Relaxed structures from a DFT study of Mg on Dy's site in Dy2O3 (Ia-3)

They can include metastable forms and reference structures, such as a clean host or a free molecule. Learned potentials proposed many of the starting structures, and made any amorphous part.

A periodic cell (Dy31MgO48, charge +3), relaxed in r2SCAN with forces of up to 0.34 eV/Å left:
80
Lattice="0 0 -10.5989 0 10.5989 0 10.5989 0 0" pbc="T T T"
Dy 7.961 2.296 -10.596
Dy 2.629 2.959 -10.589
Dy 2.809 8.163 -10.594
Dy 5.262 0.083 -10.529
O 8.396 9.56 -10.186
O 0.807 9.36 -10.094
O 3.816 1.381 -9.511
O 6.82 3.938 -9.548
O 1.571 6.654 -9.502
O 9.577 1.414 -9.253
O 1.053 3.79 -9.215
O 6.306 6.767 -9.214
O 4.149 9.113 -9.159
O 6.634 1.102 -9.061
O 3.939 4.255 -9.106
O 9.249 6.422 -9.059
Dy 5.32 2.701 -8.262
Dy 0.067 7.82 -8.296
Dy 8.236 0.073 -7.936
Dy 2.351 5.249 -7.917
Dy 7.602 5.288 -7.906
Dy 3.119 0.086 -7.83
Dy 0.004 2.612 -7.637
Dy 5.293 7.925 -7.567
O 1.383 0.947 -6.856
O 9.563 9.119 -6.867
O 9.24 4.234 -6.821
O 3.919 6.347 -6.753
O 6.665 9.562 -6.755
O 6.36 3.815 -6.656
O 1.042 6.807 -6.682
O 4.285 1.468 -6.638
O 9.114 1.344 -6.335
O 1.493 3.883 -6.336
O 6.794 6.679 -6.318
O 3.802 9.232 -6.276
Dy 2.656 2.308 -5.272
Dy 7.965 2.984 -5.298
Dy 0.002 5.268 -5.311
Dy 5.306 5.274 -5.293
Dy 2.634 7.604 -5.26
Dy 7.974 8.302 -5.327
Dy 0.034 10.574 -5.299
Dy 5.329 10.571 -5.217
O 3.81 3.897 -4.254
O 6.83 1.363 -4.237
O 9.137 6.695 -4.245
O 1.509 9.2 -4.062
O 1.066 1.467 -3.946
O 9.555 3.816 -3.941
O 4.233 6.771 -3.929
O 9.257 9.539 -3.851
O 3.929 1.034 -3.755
O 6.676 4.249 -3.788
O 1.355 6.325 -3.797
O 6.421 9.098 -3.813
Dy 5.318 2.64 -2.969
Dy 10.546 7.887 -2.983
Dy 7.71 0.07 -2.675
Dy 2.97 5.234 -2.664
Dy 8.302 5.272 -2.67
Dy 2.354 0.06 -2.595
Dy 5.247 7.849 -2.412
Dy 0.016 2.67 -2.341
O 9.247 1.133 -1.553
O 1.378 4.252 -1.476
O 6.672 6.404 -1.516
O 4.02 9.491 -1.465
O 6.339 1.441 -1.357
O 4.246 3.759 -1.365
O 9.58 6.751 -1.356
O 3.818 6.609 -1.085
O 1.459 1.365 -1.036
O 9.107 3.945 -1.026
O 0.977 9.09 -1.01
O 7.242 9.466 -0.574
Mg 10.471 0.417 -0.162
Dy 0.041 5.244 -0.009
Dy 5.294 5.233 -0.001
Dy 7.939 7.403 0

A periodic cell (Dy63MgO96, charge -1), relaxed in r2SCAN:
160
Lattice="-10.5989 -10.5989 0 -10.5989 0 -10.5989 0 -10.5989 -10.5989" pbc="T T T"
Mg -21.193 -21.185 -21.186
O -12.067 -11.96 -20.193
O -14.851 -14.396 -19.826
O -17.266 -16.94 -19.693
Dy -13.585 -15.893 -18.554
Dy -12.86 -10.609 -18.601
Dy -15.895 -13.245 -18.204
Dy -10.598 -7.973 -18.232
O -17.267 -14.85 -17.387
O -14.521 -11.644 -17.399
O -9.222 -9.548 -17.377
O -16.94 -19.694 -17.265
O -14.851 -17.387 -17.267
O -11.633 -12.092 -17.272
O -19.694 -17.266 -16.939
O -14.397 -14.523 -16.945
O -12.089 -9.228 -16.944
Dy -13.245 -18.205 -15.894
Dy -15.893 -15.893 -15.893
Dy -18.555 -13.585 -15.893
Dy -13.246 -12.898 -15.908
Dy -10.599 -10.595 -15.903
Dy -7.947 -8.288 -15.897
O -12.095 -14.525 -14.854
O -14.402 -9.23 -14.851
O -14.396 -19.827 -14.849
O -17.387 -17.267 -14.85
O -9.103 -11.972 -14.85
O -11.644 -17.401 -14.52
O -16.945 -14.397 -14.523
O -14.854 -12.095 -14.524
O -9.552 -9.102 -14.519
O -11.642 -6.8 -14.526
O -14.524 -16.945 -14.397
O -19.827 -14.851 -14.396
O -9.23 -14.852 -14.4
O -11.972 -11.642 -14.402
O -6.672 -9.556 -14.398
Dy -15.893 -18.554 -13.584
Dy -10.602 -13.248 -13.592
Dy -18.204 -15.894 -13.245
Dy -12.898 -15.908 -13.245
Dy -13.593 -10.602 -13.248
Dy -8.294 -10.599 -13.247
Dy -2.965 -10.6 -13.225
Dy -12.91 -5.3 -13.25
Dy -10.61 -18.602 -12.859
Dy -5.301 -13.251 -12.909
Dy -15.907 -13.246 -12.897
Dy -10.598 -7.949 -12.904
O -11.961 -20.193 -12.064
O -9.228 -16.946 -12.088
O -14.525 -14.855 -12.094
O -17.271 -11.632 -12.093
O -6.679 -11.646 -12.095
O -11.97 -9.558 -12.095
O -9.226 -6.347 -12.094
O -11.642 -14.403 -11.971
O -20.189 -12.071 -11.964
O -9.559 -12.095 -11.969
O -14.85 -9.103 -11.971
O -4.254 -9.109 -11.969
O -6.346 -6.797 -11.968
O -11.651 -3.821 -11.977
O -12.093 -17.273 -11.632
O -17.4 -14.521 -11.643
O -6.801 -14.527 -11.641
O -14.402 -11.972 -11.641
O -3.821 -11.977 -11.649
O -9.103 -9.228 -11.639
O -12.096 -6.678 -11.646
Dy -7.973 -18.233 -10.598
Dy -10.595 -15.903 -10.599
Dy -13.248 -13.593 -10.601
Dy -18.602 -12.86 -10.609
Dy -7.95 -12.904 -10.598
Dy -15.903 -10.599 -10.594
Dy -10.6 -10.599 -10.598
Dy -5.295 -10.598 -10.602
Dy -13.248 -8.293 -10.599
Dy -2.596 -8.34 -10.589
Dy -7.95 -7.604 -10.595
Dy -10.603 -5.294 -10.598
Dy -5.3 -5.301 -10.598
Dy -13.226 -2.965 -10.599
O -9.102 -14.52 -9.551
O -12.096 -11.97 -9.557
O -6.795 -9.226 -9.555
O -14.399 -6.671 -9.556
O -3.797 -6.678 -9.553
O -9.105 -3.924 -9.564
O -17.377 -9.221 -9.548
O -9.548 -17.377 -9.221
O -14.852 -14.401 -9.229
O -16.945 -12.088 -9.227
O -6.347 -12.094 -9.226
O -11.64 -9.102 -9.227
O -0.998 -9.137 -9.24
O -9.556 -6.795 -9.225
O -11.972 -14.851 -9.102
O -9.228 -11.64 -9.102
O -14.519 -9.552 -9.101
O -3.925 -9.565 -9.104
O -6.673 -6.344 -9.102
O -11.97 -4.253 -9.109
O -9.242 -0.997 -9.138
Dy -10.6 -13.249 -8.293
Dy -5.29 -7.952 -8.299
Dy -15.898 -7.948 -8.288
Dy -10.59 -2.594 -8.34
Dy -18.233 -10.598 -7.973
Dy -8.3 -5.29 -7.952
Dy -2.994 -5.303 -7.952
Dy -8.289 -15.898 -7.947
Dy -12.905 -10.598 -7.949
Dy -7.605 -10.595 -7.949
Dy -10.596 -7.949 -7.604
Dy -5.306 -2.644 -7.613
O -14.527 -11.642 -6.799
O -9.226 -9.555 -6.795
O -11.969 -6.346 -6.797
O -1.372 -6.349 -6.803
O -6.675 -4.252 -6.8
O -9.557 -14.399 -6.671
O -11.646 -12.096 -6.678
O -6.344 -9.103 -6.671
O -4.253 -6.8 -6.673
O -9.555 -3.797 -6.677
O -6.797 -11.969 -6.346
O -12.095 -9.226 -6.347
O -9.103 -6.672 -6.343
O -3.811 -3.931 -6.347
O -6.804 -1.372 -6.348
Dy -13.251 -12.91 -5.3
Dy -10.599 -10.603 -5.294
Dy -5.301 -10.6 -5.298
Dy -7.953 -8.3 -5.288
Dy -2.645 -7.614 -5.305
Dy -10.6 -5.299 -5.299
Dy -5.305 -5.304 -5.304
Dy -0.001 -5.3 -5.299
Dy -7.954 -2.994 -5.303
Dy -5.301 -0.001 -5.299
O -9.109 -11.97 -4.255
O -6.801 -6.674 -4.252
O -1.506 -3.934 -4.259
O -9.565 -9.106 -3.923
O -6.348 -3.81 -3.93
O -4.259 -1.505 -3.932
O -11.977 -11.65 -3.821
O -6.678 -9.554 -3.796
O -3.931 -6.348 -3.81
Dy -10.599 -13.227 -2.966
Dy -5.304 -7.954 -2.993
Dy -8.34 -10.591 -2.594
Dy -7.614 -5.305 -2.644
O -3.934 -4.259 -1.504
O -6.349 -6.804 -1.371
O -9.139 -9.242 -0.997
Dy -5.301 -5.3 0

A periodic cell (Dy63MgO96, charge +1), relaxed in r2SCAN with forces of up to 0.11 eV/Å left:
160
Lattice="-10.5989 -10.5989 0 -10.5989 0 -10.5989 0 -10.5989 -10.5989" pbc="T T T"
O -12.123 -11.934 -20.173
O -14.855 -14.391 -19.82
O -17.268 -16.93 -19.688
Dy -12.907 -10.594 -18.588
Dy -13.594 -15.896 -18.549
Dy -15.912 -13.244 -18.198
Dy -10.615 -7.963 -18.244
O -9.232 -9.633 -17.493
O -17.288 -14.835 -17.365
O -14.539 -11.636 -17.394
O -16.951 -19.732 -17.318
O -14.853 -17.399 -17.277
O -11.621 -12.1 -17.322
O -12.086 -9.228 -16.951
O -19.706 -17.297 -16.949
O -14.406 -14.528 -16.947
Dy -13.24 -18.205 -15.893
Dy -15.898 -15.903 -15.909
Dy -10.607 -15.878 -15.918
Dy -18.555 -13.578 -15.85
Dy -13.238 -12.9 -15.929
Dy -15.899 -10.596 -15.89
Dy -10.604 -10.614 -15.922
Dy -7.951 -8.304 -15.911
Dy -10.589 -5.332 -15.907
O -14.396 -19.834 -14.857
O -17.4 -17.298 -14.88
O -12.096 -14.514 -14.865
O -9.103 -11.967 -14.86
O -14.41 -9.225 -14.845
O -9.554 -9.098 -14.561
O -11.639 -17.384 -14.537
O -16.95 -14.424 -14.527
O -14.841 -12.101 -14.538
O -11.652 -6.795 -14.523
O -14.529 -16.946 -14.404
O -19.845 -14.871 -14.377
O -9.231 -14.846 -14.423
O -11.968 -11.638 -14.43
O -6.674 -9.564 -14.429
Dy -15.892 -18.566 -13.604
Dy -10.6 -13.246 -13.598
Dy -18.199 -15.945 -13.269
Dy -12.895 -15.895 -13.259
Dy -13.578 -10.598 -13.261
Dy -8.293 -10.603 -13.255
Dy -2.987 -10.597 -13.222
Dy -12.921 -5.32 -13.23
Dy -10.616 -18.547 -12.878
Dy -15.859 -13.272 -12.943
Dy -5.313 -13.245 -12.909
Dy -10.595 -7.958 -12.916
O -11.982 -20.158 -12.079
O -9.235 -16.92 -12.087
O -14.508 -14.855 -12.101
O -17.281 -11.705 -12.078
O -6.684 -11.638 -12.094
O -11.969 -9.552 -12.096
O -9.228 -6.347 -12.09
O -11.642 -14.39 -11.972
O -9.559 -12.091 -11.973
O -14.848 -9.109 -11.965
O -4.267 -9.108 -11.975
O -6.347 -6.827 -11.983
O -11.629 -3.796 -11.945
O -17.34 -14.593 -11.685
O -14.398 -11.974 -11.656
O -9.104 -9.226 -11.656
O -12.107 -17.259 -11.639
O -6.804 -14.52 -11.644
O -3.833 -11.968 -11.649
O -12.087 -6.671 -11.638
O -20.19 -11.948 -11.27
Mg -10.811 -20.93 -10.618
Dy -7.982 -18.2 -10.598
Dy -15.854 -15.954 -10.617
Dy -10.604 -15.886 -10.594
Dy -5.31 -15.884 -10.6
Dy -13.243 -13.589 -10.594
Dy -18.339 -13.045 -10.571
Dy -7.956 -12.902 -10.593
Dy -15.861 -10.59 -10.611
Dy -10.595 -10.602 -10.597
Dy -5.315 -10.593 -10.593
Dy -13.233 -8.297 -10.593
Dy -2.655 -8.296 -10.601
Dy -7.947 -7.615 -10.594
Dy -10.591 -5.324 -10.593
Dy -13.265 -2.949 -10.597
O -9.375 -0.984 -9.778
O -17.36 -9.215 -9.581
O -14.397 -6.667 -9.564
O -9.107 -14.514 -9.534
O -12.095 -11.968 -9.538
O -6.81 -9.225 -9.534
O -3.794 -6.679 -9.536
O -9.084 -3.909 -9.548
O -1.052 -9.095 -9.252
O -9.557 -17.371 -9.218
O -14.876 -14.405 -9.234
O -16.958 -12.092 -9.192
O -6.357 -12.091 -9.212
O -11.636 -9.102 -9.213
O -9.552 -6.794 -9.217
O -11.978 -14.841 -9.093
O -9.233 -11.634 -9.096
O -14.514 -9.564 -9.103
O -3.946 -9.545 -9.104
O -6.666 -6.338 -9.113
O -11.964 -4.233 -9.097
Dy -10.657 -2.639 -8.406
Dy -10.596 -13.244 -8.275
Dy -5.305 -7.951 -8.275
Dy -15.876 -7.925 -8.318
Dy -18.124 -10.522 -7.952
Dy -8.291 -15.889 -7.94
Dy -12.885 -10.596 -7.931
Dy -7.616 -10.597 -7.933
Dy -8.29 -5.3 -7.939
Dy -2.99 -5.303 -7.943
Dy -10.589 -7.958 -7.588
Dy -5.28 -2.665 -7.583
O -14.512 -11.648 -6.789
O -9.226 -9.571 -6.752
O -11.973 -6.352 -6.809
O -1.371 -6.349 -6.8
O -6.667 -4.253 -6.793
O -4.255 -6.793 -6.662
O -9.566 -3.772 -6.717
O -9.555 -14.394 -6.637
O -11.621 -12.086 -6.639
O -6.35 -9.098 -6.645
O -6.799 -1.359 -6.368
O -6.828 -11.961 -6.304
O -12.067 -9.238 -6.303
O -9.098 -6.668 -6.337
O -3.792 -3.928 -6.332
Dy -13.25 -12.899 -5.298
Dy -7.953 -8.282 -5.277
Dy -2.649 -7.618 -5.304
Dy -5.303 -5.301 -5.287
Dy -7.962 -2.986 -5.313
Dy -5.284 -0.016 -5.286
Dy -10.587 -10.595 -5.243
O -6.789 -6.67 -4.244
O -1.471 -3.919 -4.227
O -9.106 -11.989 -3.995
O -9.541 -9.101 -3.895
O -6.355 -3.796 -3.934
O -4.257 -1.501 -3.933
O -11.974 -11.674 -3.776
O -3.922 -6.341 -3.796
O -6.683 -9.551 -3.744
Dy -10.684 -13.326 -3.002
Dy -5.295 -7.933 -2.975
Dy -7.619 -5.292 -2.649
Dy -8.265 -10.498 -2.548
O -3.928 -4.249 -1.499
O -6.354 -6.792 -1.365
O -9.174 -9.189 -1.006

A periodic cell (Dy63MgO96, charge +3), relaxed in r2SCAN with forces of up to 0.18 eV/Å left:
160
Lattice="-10.5989 -10.5989 0 -10.5989 0 -10.5989 0 -10.5989 -10.5989" pbc="T T T"
O -14.881 -14.453 -19.817
O -17.275 -16.945 -19.69
Dy -12.979 -10.509 -18.571
Dy -13.617 -15.928 -18.516
Dy -10.607 -7.954 -18.253
Dy -15.925 -13.253 -18.198
O -11.648 -12.064 -17.514
O -9.223 -9.628 -17.498
O -17.29 -14.844 -17.37
O -14.544 -11.625 -17.412
O -16.908 -19.726 -17.265
O -14.852 -17.394 -17.278
O -14.412 -14.524 -16.952
O -12.113 -9.232 -16.978
O -19.711 -17.31 -16.948
Dy -13.245 -12.894 -15.958
Dy -13.239 -18.196 -15.899
Dy -15.906 -15.895 -15.896
Dy -18.559 -13.583 -15.852
Dy -15.907 -10.601 -15.889
Dy -10.59 -10.611 -15.947
Dy -7.944 -8.29 -15.889
Dy -10.586 -5.322 -15.906
Dy -5.266 -10.617 -15.832
O -17.399 -17.292 -14.867
O -12.088 -14.499 -14.892
O -9.102 -11.969 -14.884
O -14.406 -9.231 -14.85
O -14.368 -19.821 -14.842
O -11.644 -17.361 -14.55
O -14.828 -12.117 -14.554
O -9.553 -9.131 -14.571
O -16.953 -14.421 -14.522
O -11.963 -11.638 -14.491
O -11.648 -6.806 -14.522
O -14.526 -16.94 -14.406
O -19.844 -14.868 -14.368
O -9.231 -14.849 -14.431
O -6.66 -9.55 -14.404
Dy -15.888 -18.543 -13.587
Dy -10.596 -13.239 -13.609
Dy -18.199 -15.929 -13.266
Dy -12.908 -15.865 -13.262
Dy -13.577 -10.608 -13.27
Dy -8.267 -10.616 -13.26
Dy -2.909 -10.508 -13.259
Dy -12.898 -5.354 -13.261
Dy -5.386 -13.333 -12.979
Dy -10.597 -18.481 -12.93
Dy -15.868 -13.261 -12.943
Dy -10.593 -7.99 -12.924
O -11.963 -20.038 -12.148
O -9.228 -16.919 -12.08
O -14.518 -14.84 -12.1
O -17.299 -11.691 -12.077
O -6.561 -11.652 -12.094
O -11.962 -9.577 -12.102
O -9.224 -6.366 -12.095
O -11.643 -14.365 -11.984
O -9.509 -12.099 -11.985
O -14.856 -9.128 -11.965
O -4.26 -9.123 -11.965
O -6.336 -6.81 -11.974
O -11.625 -3.877 -11.943
O -17.364 -14.565 -11.67
O -6.816 -14.546 -11.659
O -14.412 -11.968 -11.656
O -9.08 -9.242 -11.672
O -12.108 -17.223 -11.648
O -20.283 -12.087 -11.575
O -12.083 -6.696 -11.633
O -3.37 -11.735 -11.186
Mg -10.742 -20.759 -10.769
Dy -7.987 -18.215 -10.584
Dy -15.853 -15.921 -10.609
Dy -10.607 -15.865 -10.598
Dy -5.356 -15.936 -10.591
Dy -13.242 -13.574 -10.594
Dy -18.408 -13.023 -10.617
Dy -7.942 -12.91 -10.583
Dy -15.884 -10.598 -10.612
Dy -10.582 -10.613 -10.593
Dy -13.236 -8.323 -10.595
Dy -2.655 -8.258 -10.609
Dy -7.938 -7.62 -10.608
Dy -10.556 -5.386 -10.614
Dy -13.273 -3.204 -10.604
Dy -5.359 -10.506 -10.524
O -2.215 -11.643 -10.199
O -9.832 -1.22 -10.069
O -14.398 -6.679 -9.571
O -9.091 -14.512 -9.533
O -12.087 -11.964 -9.536
O -17.375 -9.222 -9.546
O -6.812 -9.214 -9.52
O -3.785 -6.645 -9.533
O -9.055 -3.953 -9.533
O -1.034 -9.16 -9.276
O -9.571 -17.375 -9.227
O -14.871 -14.375 -9.224
O -17.068 -12.098 -9.176
O -6.34 -12.077 -9.214
O -11.636 -9.116 -9.215
O -9.534 -6.819 -9.219
O -11.97 -14.832 -9.096
O -9.217 -11.643 -9.1
O -14.527 -9.582 -9.097
O -3.968 -9.462 -9.078
O -6.662 -6.335 -9.119
O -11.96 -4.2 -9.075
Dy -10.592 -13.242 -8.271
Dy -15.869 -7.935 -8.311
Dy -10.555 -2.787 -8.319
Dy -5.312 -7.905 -8.249
Dy -8.298 -15.892 -7.934
Dy -12.891 -10.605 -7.923
Dy -7.621 -10.601 -7.916
Dy -18.074 -10.5 -7.869
Dy -8.249 -5.346 -7.937
Dy -2.975 -5.278 -7.939
Dy -10.59 -7.974 -7.594
Dy -5.283 -2.659 -7.577
O -9.226 -9.572 -6.757
O -1.367 -6.355 -6.801
O -11.966 -6.347 -6.819
O -6.665 -4.253 -6.783
O -14.516 -11.649 -6.74
O -4.245 -6.778 -6.653
O -9.555 -3.786 -6.716
O -9.554 -14.403 -6.639
O -11.629 -12.098 -6.63
O -6.346 -9.097 -6.647
O -6.824 -11.97 -6.313
O -12.07 -9.237 -6.305
O -9.096 -6.672 -6.338
O -3.8 -3.915 -6.314
O -6.771 -1.36 -6.309
Dy -13.232 -12.903 -5.271
Dy -10.58 -10.602 -5.255
Dy -7.947 -8.284 -5.286
Dy -2.649 -7.617 -5.301
Dy -10.61 -5.301 -5.307
Dy -5.292 -5.318 -5.299
Dy -7.955 -2.994 -5.307
O -6.788 -6.671 -4.246
O -1.469 -3.923 -4.211
O -9.105 -11.99 -4.035
O -9.537 -9.089 -3.909
O -6.363 -3.8 -3.936
O -11.953 -11.661 -3.764
O -6.679 -9.556 -3.761
O -3.927 -6.344 -3.791
O -4.202 -1.477 -3.787
Dy -10.656 -13.312 -2.963
Dy -5.294 -7.951 -2.978
Dy -7.641 -5.326 -2.652
Dy -8.269 -10.508 -2.593
O -3.94 -4.203 -1.516
O -6.367 -6.818 -1.367
O -9.166 -9.21 -1.014

A periodic cell (Dy31MgO48, charge +3), relaxed in HSE06 with forces of up to 0.32 eV/Å left:
80
Lattice="0 0 -10.5989 0 10.5989 0 10.5989 0 0" pbc="T T T"
Dy 7.969 2.291 -10.594
Dy 2.627 2.963 -10.587
Dy 0.035 5.244 -10.597
Dy 7.937 7.408 -10.597
Dy 5.262 0.08 -10.53
O 8.382 9.575 -10.202
O 0.8 9.382 -10.095
O 3.809 1.378 -9.515
O 6.832 3.939 -9.548
O 1.569 6.658 -9.512
O 9.601 1.395 -9.264
O 1.052 3.793 -9.21
O 6.302 6.768 -9.218
O 4.141 9.111 -9.168
O 6.638 1.103 -9.06
O 3.939 4.253 -9.104
O 9.251 6.43 -9.054
Dy 5.32 2.698 -8.259
Dy 0.071 7.84 -8.304
Dy 8.242 0.065 -7.945
Dy 2.35 5.255 -7.916
Dy 7.606 5.286 -7.906
Dy 3.106 0.083 -7.844
Dy 0.005 2.607 -7.637
Dy 5.29 7.926 -7.571
O 1.374 0.938 -6.86
O 9.565 9.114 -6.858
O 9.243 4.231 -6.826
O 3.918 6.348 -6.754
O 6.664 9.556 -6.767
O 6.36 3.809 -6.653
O 1.043 6.821 -6.685
O 4.284 1.472 -6.639
O 9.11 1.339 -6.336
O 1.499 3.884 -6.337
O 6.799 6.676 -6.319
O 3.796 9.237 -6.282
Dy 2.659 2.303 -5.275
Dy 7.965 2.979 -5.301
Dy 0.003 5.274 -5.314
Dy 5.306 5.275 -5.293
Dy 2.63 7.615 -5.26
Dy 7.977 8.298 -5.327
Dy 0.029 10.569 -5.295
Dy 5.331 10.574 -5.224
O 3.81 3.897 -4.259
O 6.834 1.361 -4.234
O 9.134 6.691 -4.243
O 1.506 9.204 -4.054
O 1.065 1.47 -3.944
O 9.557 3.811 -3.946
O 4.231 6.772 -3.931
O 3.931 1.03 -3.754
O 6.675 4.248 -3.786
O 1.354 6.33 -3.792
O 6.424 9.095 -3.815
O 9.259 9.531 -3.837
Dy 5.321 2.639 -2.971
Dy 10.549 7.893 -2.966
Dy 7.712 0.064 -2.667
Dy 2.967 5.231 -2.668
Dy 8.303 5.269 -2.672
Dy 2.35 0.062 -2.586
Dy 5.247 7.848 -2.42
Dy 0.016 2.671 -2.34
O 9.265 1.116 -1.539
O 1.375 4.251 -1.476
O 6.67 6.402 -1.522
O 4.018 9.493 -1.474
O 6.345 1.441 -1.358
O 4.243 3.754 -1.366
O 9.58 6.749 -1.346
O 3.818 6.606 -1.089
O 1.45 1.357 -1.017
O 9.102 3.942 -1.028
O 0.949 9.113 -0.966
O 7.253 9.48 -0.568
Mg 10.479 0.424 -0.162
Dy 5.301 5.227 -0.008
Dy 2.807 8.156 -0.004

A periodic cell (Dy31MgO48, charge +1), relaxed in HSE06 with forces of up to 0.42 eV/Å left:
80
Lattice="0 0 -10.5989 0 10.5989 0 10.5989 0 0" pbc="T T T"
Dy 7.965 2.29 -10.597
Dy 10.597 5.284 -10.587
Dy 7.944 7.652 -10.597
Dy 2.857 8.144 -10.575
O 1.215 9.619 -9.797
O 3.821 1.379 -9.572
O 6.82 3.92 -9.552
O 9.085 9.28 -9.58
O 1.519 6.697 -9.537
O 9.577 1.494 -9.253
O 1.048 3.825 -9.213
O 6.32 6.804 -9.238
O 4.226 9.102 -9.188
O 6.667 1.038 -9.106
O 3.937 4.271 -9.104
O 9.229 6.379 -9.085
Dy 10.557 7.974 -8.403
Dy 5.317 2.667 -8.305
Dy 8.318 0.007 -7.977
Dy 3.05 0.067 -7.957
Dy 7.61 5.297 -7.951
Dy 2.313 5.307 -7.932
Dy 10.597 2.625 -7.631
Dy 5.308 7.937 -7.581
O 1.366 0.947 -6.858
O 9.23 4.24 -6.821
O 3.917 6.364 -6.773
O 6.677 9.556 -6.803
O 4.237 1.467 -6.704
O 6.343 3.794 -6.672
O 1.032 6.846 -6.692
O 9.608 9.101 -6.701
O 9.14 1.354 -6.315
O 1.502 3.904 -6.344
O 6.811 6.665 -6.34
O 3.76 9.251 -6.344
Dy 2.647 2.296 -5.298
Dy 7.961 2.979 -5.307
Dy 0.002 5.295 -5.335
Dy 5.299 5.293 -5.304
Dy 2.626 7.631 -5.271
Dy 7.968 8.3 -5.336
Dy 0.015 10.579 -5.27
Dy 5.312 10.583 -5.29
O 6.8 1.36 -4.257
O 3.808 3.897 -4.281
O 9.128 6.691 -4.24
O 6.36 9.087 -3.955
O 1.499 9.215 -4.006
O 1.059 1.499 -3.933
O 9.556 3.809 -3.942
O 4.235 6.782 -3.943
O 3.917 1.029 -3.776
O 6.675 4.253 -3.8
O 1.347 6.339 -3.799
O 9.234 9.528 -3.804
Dy 5.311 2.643 -2.994
Dy 10.522 7.884 -2.998
Dy 2.982 5.252 -2.681
Dy 8.291 5.282 -2.651
Dy 2.333 0.097 -2.55
Dy 7.627 10.595 -2.641
Dy 5.328 7.924 -2.358
Dy 10.585 2.637 -2.293
O 9.232 1.02 -1.479
O 1.358 4.272 -1.491
O 6.692 6.347 -1.512
O 3.906 9.493 -1.49
O 6.343 1.487 -1.374
O 4.241 3.766 -1.383
O 9.575 6.813 -1.346
O 3.849 6.601 -1.1
O 6.772 9.224 -1.069
O 1.413 1.392 -1.003
O 9.094 3.934 -1.04
O 0.996 9.254 -0.658
Dy 5.321 0.011 -0.014
Mg 10.389 0.265 -0.021
Dy 2.619 2.982 0.001
Dy 5.341 5.248 -0.03

A periodic cell (Dy31MgO48, charge -1), relaxed in HSE06 with forces of up to 0.11 eV/Å left:
80
Lattice="0 0 -10.5989 0 10.5989 0 10.5989 0 0" pbc="T T T"
Mg 0.005 0.014 -10.589
Dy 8.006 2.257 -10.588
Dy 2.622 2.965 -10.597
O 3.819 1.378 -9.553
O 6.808 3.92 -9.562
O 1.496 6.683 -9.568
O 9.134 9.243 -9.608
O 9.61 1.459 -9.249
O 1.047 3.82 -9.224
O 6.351 6.805 -9.237
O 4.246 9.108 -9.233
O 6.681 1.034 -9.104
O 3.931 4.256 -9.096
O 9.231 6.352 -9.109
O 1.35 9.613 -9.144
Dy 5.31 2.648 -8.296
Dy 0.011 8.008 -8.345
Dy 2.963 0.004 -7.978
Dy 2.304 5.312 -7.954
Dy 7.616 5.298 -7.964
Dy 8.341 10.586 -8.008
Dy 0.003 2.624 -7.636
Dy 5.298 7.961 -7.62
O 1.376 1.049 -6.781
O 9.233 4.246 -6.809
O 3.93 6.35 -6.799
O 6.678 9.559 -6.812
O 4.255 1.506 -6.668
O 6.35 3.802 -6.671
O 1.037 6.809 -6.681
O 9.565 9.101 -6.684
O 9.106 1.368 -6.354
O 6.795 6.668 -6.355
O 3.792 9.234 -6.355
O 1.505 3.932 -6.345
Dy 5.298 -0.001 -5.302
Dy 2.647 2.305 -5.289
Dy 7.96 2.983 -5.302
Dy 5.299 5.299 -5.301
Dy 10.596 5.298 -5.302
Dy 2.636 7.616 -5.303
Dy 7.949 8.293 -5.314
Dy 10.598 10.598 -5.301
O 9.09 6.664 -4.261
O 1.491 9.231 -4.25
O 6.803 1.364 -4.249
O 3.801 3.93 -4.25
O 1.033 1.496 -3.918
O 9.558 3.787 -3.922
O 4.246 6.796 -3.933
O 6.34 9.092 -3.936
O 3.919 1.038 -3.791
O 6.666 4.246 -3.804
O 1.363 6.351 -3.797
O 9.22 9.549 -3.821
Dy 5.297 2.637 -2.984
Dy 10.593 7.973 -2.969
Dy 8.292 5.287 -2.652
Dy 2.255 0.011 -2.593
Dy 2.98 5.3 -2.641
Dy 7.633 10.593 -2.627
Dy 10.585 2.592 -2.26
Dy 5.287 7.951 -2.309
O 9.241 0.993 -1.465
O 1.366 4.246 -1.495
O 6.664 6.341 -1.509
O 3.918 9.566 -1.501
O 6.351 1.492 -1.37
O 4.245 3.794 -1.367
O 9.548 6.779 -1.381
O 0.998 9.128 -1.364
O 6.779 9.221 -1.052
O 1.456 1.351 -0.989
O 9.099 3.917 -1.036
O 3.788 6.679 -1.042
Dy 5.299 0 -0.003
Dy 5.298 5.299 -0.002
Dy 10.597 5.299 -0.003
Dy 7.974 7.633 -0.006
Dy 2.593 8.342 -0.015
